First-principles data

Calculations on spinel FeNi₂S₄ with CHGNet 0.3.0 (machine-learned potential) yield a mean atomic volume of 14.7 Å³ per atom. In experiments on it, the volume is 15.14 Å³/atom (diffraction). Calculations on K₂AgFeH₆ in P4/mmm, tetragonal with DFT (PBE) yield a mean atomic volume of 12.3 Å³ per atom. With DFT (PBEsol), we obtain for Cu₈O₃S in P4̄2m, tetragonal a mean atomic volume of 14.0 Å³ per atom. With PET-OMAD-S (machine-learned potential), we obtain for ordered Si₀.₅Ge₀.₅ in Pm, monoclinic a mean atomic volume of 21.2 Å³ per atom. With PET-OMat-S (machine-learned potential), we obtain for Ta₆AsP₅ in P6̄2m, hexagonal (uniaxial strain ∥ [0001]: +2%) a mean atomic volume of 16.2 Å³ per atom. With MACE-MPA-0 (machine-learned potential), we obtain for Y₂GeSiO₇ in Pm, monoclinic ((001) in-plane biaxial strain of +1%) a mean atomic volume of 14.0 Å³ per atom. Calculations on NbTi3Si2Ge2 in Pmmm (-1% uniaxial strain along [001]) with DFT (r2SCAN) yield a mean atomic volume of 15.5 Å³ per atom. Calculations on PbSrCuO₃ in Imm2, orthorhombic with DFT (LDA) yield a mean atomic volume of 14.0 Å³ per atom. Calculations on Mn in Im3̄m, cubic with PET-OMat-S (machine-learned potential) (remark: not the ground state) yield a mean atomic volume of 11.3 Å³ per atom. Experimentally, Mn (I-43m) has a volume of 12.20 Å³/atom (diffraction). With GFN1-xTB (tight binding), we obtain for hcp Cu ((112̄0) in-plane biaxial strain of +1.2%) a mean atomic volume of 14.1 Å³ per atom. Experiment gives unstrained Cu (Fm-3m) a volume of 11.83 Å³/atom (diffraction). With rev-vdW-DF2, we obtain for CuCrNI in R3m, rhombohedral (pressure: 1 GPa) (remark: not the ground state) a mean atomic volume of 17.2 Å³ per atom. Calculations on AlBP2 in P-6m2 with DFT (LDA) yield a mean atomic volume of 19.3 Å³ per atom. Calculations on AlTaO₄ in Cmmm, orthorhombic with PET-OMAD-S (machine-learned potential) yield a mean atomic volume of 10.3 Å³ per atom. When AlTaO4 (C2/m) is measured, the volume is 11.73 Å³/atom (diffraction). Calculations on gamma-Ni with PET-OMat-S (machine-learned potential) yield a mean atomic volume of 10.8 Å³ per atom. Measurements on it find a volume of 10.94 Å³/atom (diffraction). Calculations on Ba₂TiNbO₆ in P4/mmm, tetragonal ((001) in-plane biaxial strain of +1%) with optB88-vdW yield a mean atomic volume of 13.7 Å³ per atom. Calculations on AlBAs₂ in C2/m, monoclinic with rVV10 yield a mean atomic volume of 18.9 Å³ per atom. Calculations on BaPbZr₂O₆ in Pmm2, orthorhombic (uniaxial strain ∥ [001]: +0.8%) with MACE-MPA-0 (machine-learned potential) yield a mean atomic volume of 15.4 Å³ per atom. Calculations on Zn₂AsBr in P3m1, trigonal with DFT (LDA) yield a mean atomic volume of 23.7 Å³ per atom. With DFT (r2SCAN), we obtain for ScGaZnO₄ in R3m, rhombohedral a mean atomic volume of 11.3 Å³ per atom. Calculations on CoIn2MnO6 in P21/c with PBE+U yield a mean atomic volume of 11.0 Å³ per atom. Calculations on CaNi₂P₂ in I4/mmm, tetragonal with DFT (PBE) yield a mean atomic volume of 14.3 Å³ per atom. Calculations on CuAlCr4S8 in F-43m (at 8 GPa) with PET-OMat-S (machine-learned potential) yield a mean atomic volume of 16.3 Å³ per atom. With DFT (PBEsol), we obtain for tetragonal BaTiO₃ in P4mm, tetragonal ((100) in-plane biaxial strain of -0.5%) a mean atomic volume of 12.6 Å³ per atom. In experiments on unstrained BaTiO3 (P4mm), the volume is 12.86 Å³/atom (diffraction). Calculations on ordered Hf₀.₇₅Zr₀.₂₅N in Cmmm, orthorhombic with PET-MAD-S 1.6 (machine-learned potential) yield a mean atomic volume of 11.8 Å³ per atom.